Computed values

According to G₀W₀@HSE06, Ba₂YInSe₅ (space group Cmc2₁) (structure relaxed with r2SCAN+rVV10) has a theoretical VBM–CBM gap of 2.7 eV. When it is measured, the band gap is 2.31 eV (powder, diffuse reflectance).

At the G0W0 and the Bethe-Salpeter equation, for the lowest exciton, which may be dark or indirect level, RbPb₂Cl₅ (space group P2₁/c) (structure relaxed with r2SCAN+rVV10) (remark: estimated for the indirect exciton, with the direct one at 5.06 eV) shows a theoretical optical bandgap of 4.91 eV. When it is measured, the band gap is 4.83 eV (monoclinic).

According to PET-OMATPES (a learned potential that was trained on r2SCAN), at its own relaxed structure and not DFT's, A15 Nb₃Sn (space group Pm3̄n) has an atomic volume of 19 Å³ per atom. As measured, it has a volume of 18.33 Å³/atom (diffraction).

According to HSE06, NiTa2O6 (space group P42/mnm) has a formation energy of -2.6 eV/atom.

According to HSEsol, BaFe2Se3 (space group Pnma) has a spin moment per Fe atom of 3.36 Bohr magnetons. As measured, it has an ordered moment of 2.8 μB (orthorhombic Pnma, powder, for Fe, neutron scattering).

At the r2SCAN+D3 level, ZrSiS (space group P4/nmm) shows an atomic volume of 17 Å³ per atom. When it is measured, the volume is 16.95 Å³/atom (diffraction).

According to HSE06, rock-salt SrSe has a bulk modulus B_0 of 43 GPa. When it is measured, the bulk modulus is 45.2 GPa (powder).

At the PBEsol level, Mg2Pb (space group Fm-3m) shows a length of lattice vector a of 6.836 Å. When it is measured, a = 6.836 Å (diffraction).

At the r2SCAN with independent particles and HSE06's gap, where absorption reaches 1 per μm level, In₂BP₃O₁₂ (space group P6₃/m) (at the r2SCAN geometry) shows a theoretical optical bandgap of 6.75 eV.

At the r2SCAN+D4 level, Ag2VI3O11 (space group Pbca) shows a formation energy of -0.8 eV/atom.

At the PBE0 level, Sr₂CuO₂Br₂ (space group I4/mmm) shows a length of lattice vector a of 3.973 Å and a lattice parameter c of 18.898 Å. Measurements on it find a = 3.991, c = 17.136 Å (diffraction).

According to r2SCAN+D3, gamma-CuBr (space group F4̄3m) has an ε(0) of 7. When it is measured, the static permittivity is 8 (zincblende, 298 K).

According to vdW-DF3-opt2, Cu2MnAl Heusler alloy (space group Fm-3m) has a spin moment per Mn atom of 3.29 Bohr magnetons. As measured, Cu2MnAl (Fm-3m) has an ordered moment of 4 μB (Heusler, for Mn).

According to HSE06+D3, wurtzite CuH has an elastic tensor component C33 of 181 GPa, an elastic tensor component C44 of 43.9 GPa and an elastic tensor component C66 of 39.9 GPa.

At the MS2 level, CsCdInTe3 (space group C2/c) shows a length of lattice vector a of 12.657 Å, a b lattice parameter of 12.655 Å, a lattice parameter c of 24.625 Å and a unit cell parameter beta of 97.42 degrees.

According to RPA, L21 Ni₂TiGa (at the r2SCAN geometry) has an energy required to separate the solid into free neutral atoms of 4.50 eV/atom.

At the r2SCANh level, 211 MAX phase Ta₂AlC shows a formation energy of -0.6 eV/atom.

According to optB86b-vdW, scheelite-type CaWO₄ has an atomic volume of 13 Å³ per atom. Experimentally, it has a volume of 13.03 Å³/atom (diffraction).

According to r2SCAN, CrB-type ScSi has a length of lattice vector a of 3.993 Å, a b lattice parameter of 9.890 Å and a lattice parameter c of 3.662 Å. In experiments on ScSi (Cmcm), a = 3.988, b = 9.882, c = 3.659 Å (powder, experimental cell quoted from ICSD 42946, on the paper's own axes).

According to HSEsol, L12 ThRh₃ has a formation energy of -0.9 eV/atom. In experiments on it, the formation enthalpy is -321.7 kJ/mol (cubic, 298 K).

According to RPBE, C15 LaIr₂ has an atomic volume of 20 Å³ per atom. As measured, it has a volume of 18.92 Å³/atom (diffraction).

At the HSE06+D3 level, phenakite (Be₂SiO₄) shows an ε(0) of 6. In the lab, Be2SiO4 (R-3) shows a static permittivity of 6.22.

At the r2SCAN+rVV10 level, orthorhombic GeS₂ shows an atomic volume of 25 Å³ per atom. Experiment gives GeS2 (Fdd2) a volume of 24.82 Å³/atom (diffraction).

At the PBE0 level, hexagonal Mn5Si3 (space group P63/mcm) shows a length of lattice vector a of 7.096 Å and a lattice parameter c of 4.905 Å. When it is measured, a = 6.912, c = 4.812 Å.

At the r2SCAN level, CeNi₂Al₃ (space group P6/mmm) shows an atomic volume of 16 Å³ per atom.

At the RPA level, α-BeBr₂ (structure relaxed with r2SCAN+rVV10) shows an energy required to separate the solid into free neutral atoms of 3.07 eV/atom. In experiments on BeBr2 (Ibam), the cohesive energy is 220.1 kcal/mol, or 3.181 eV per atom.

At the PET-MAD (a learned potential that was trained on r2SCAN), at its own relaxed structure and not DFT's level, Na₃AlF₆ (space group P2₁/c) shows a formation energy of -3.4 eV/atom. When Na3AlF6 (P21/c) is measured, the formation enthalpy is -3312 kJ/mol (298 K, Kubaschewski's thermochemical tables).

At the revPBE+D3 level, OsO₄ (space group C2/c) shows a theoretical VBM–CBM gap of 3.4 eV.

According to vdW-DF2, hexagonal ReB₂ has a length of lattice vector a of 2.957 Å and a lattice parameter c of 7.599 Å. In the lab, it shows a = 2.899 Å (hexagonal ReB2, synchrotron powder XRD).

According to PBE+D3, K₃Ta₂AsS₁₁ (space group Cc) has a formation energy of -0.9 eV/atom.

At the PBE+D3 level, rutile GeO₂ (space group P4₂/mnm) shows a formation energy of -1.7 eV/atom. As measured, GeO2 (P42/mnm) has a formation enthalpy of -580.1 kJ/mol, or -2.004 eV/atom (298.15 K).

At the vdW-DF3-opt2 level, MgCr₂O₄ (space group Cmcm) shows an atomic volume of 9 Å³ per atom. Experiment gives MgCr2O4 (Fd-3m) a volume of 10.33 Å³/atom (diffraction).